## L12 InPt3 (Pm-3m, cubic), -1.6% uniaxial strain along [110]
LDA results
volume per atom: 15.6 Å^3/atom
observed: unstrained InPt3 (Pm-3m): volume 15.86 Å³/atom (diffraction)

## BrI2Ti (Ama2, orthorhombic), +3% uniaxial strain along [010]
PBEsol+SOC results
remark: doubtful: the k-mesh, or the interpolation on it, may be too coarse
net magnetic moment μ: 0.12 Bohr magnetons per atom

## Ni3Pt4Ru (I4/mmm, tetragonal)
MACE-MPA-0 (machine-learned potential) results
volume per atom: 13.8 Å^3/atom

## Cd3GaZr2 (Fmmm, orthorhombic)
GGA-PBEsol results
density of states within about 0.4 eV of the Fermi energy: 0.603 states/eV per atom

## Co3Fe (Pm-3m, cubic)
r²SCAN results
density of states within about 0.2 eV of the Fermi energy: 0.588 states/eV per atom
average Fermi velocity: 4.747 10⁵ m/s
spin polarization near EF: -57.93 %
max. atomic spin moment ms: 2.869 μB

## Br2Cr2OTe (Pmmn, orthorhombic), at 1 GPa
r²SCAN+rVV10 results
net magnetic moment μ: 1.05 Bohr magnetons per atom

## Co3Cu3Sb2 (Amm2, orthorhombic)
vdW-DF2 results
computed energy gap: 0.00 eV

## AgIn5La (P4/mmm, tetragonal), -1.5% biaxial strain in the (001) plane
HSE results
energy difference ΔE with respect to the unstrained lattice: 2.806 meV atom⁻¹
average in-plane normal stress (+ tensile, − compressive): -1.271 GPa

## Ni5Zn (R32, rhombohedral)
PET-OMat-S (machine-learned potential) results
formation enthalpy: -0.05 eV/atom

## Cu3Mg2Ni (R-3m, rhombohedral)
PET-OMat-S (machine-learned potential) results
remark: without LO-TO splitting
highest optical phonon frequency at Γ: 317 cm^-1

## C16H12N2O8PtS4 (P-1, triclinic), at 4 GPa
HISS+SOC results
computed minimum direct band gap: 2.372 eV

## Hf3Ru2Ti (Amm2, orthorhombic)
BLYP results
computed energy gap: 0.00 eV

## InGa3Al2N6 (R3), -1% biaxial strain in the (11-20) plane
GGA-PBEsol results
computed minimum direct band gap: 2.037 eV

## AlGaV2O8 (Cm)
r²SCAN results
remark: doubtful
CBM effective mass: 2.17 m0

## Rh (Fm-3m), -1.2% uniaxial strain along [111]
GGA-PBEsol results
volume per atom: 13.4 Å^3/atom
observed: unstrained Rh (Fm-3m): volume 13.75 Å³/atom (diffraction)

## CuGa2PS2 (I-4m2, tetragonal)
revTPSS results
volume per atom: 19.3 Å^3/atom

## CdGe2O4Zn (Cmmm, orthorhombic)
GGA-PBEsol results
formation enthalpy: -0.93 eV/atom

## Ba3Bi2Li2NaSb (Ima2, orthorhombic)
SevenNet-l3i5 (machine-learned potential) results
formation enthalpy: -0.83 eV/atom

## Ba2O5Sc2 (P4/mmm, tetragonal), at 9 GPa
HSE results
remark: doubtful: two programs disagree under PBEsol
computed minimum direct band gap: 3.067 eV

## CsFeSb (P4/nmm, tetragonal)
HSE results
net magnetic moment μ: 0.00 Bohr magnetons per atom

## AgAl4IrNi2 (I4mm, tetragonal)
SCAN results
remark: doubtful: it includes the strain energy of another functional's geometry
formation enthalpy: -0.67 eV/atom

## F6SrW (Fm-3m, cubic), started as Fm-3m
LDA results
ΔE (vs. P312 phase): -9.85 meV atom⁻¹

## HfMoS6Zr (P312, trigonal)
rev-vdW-DF2 results
computed energy gap: 0.00 eV

## alpha-yttrium disilicate, -1% uniaxial strain along [001]
r²SCAN results
low-frequency dielectric constant: 12.6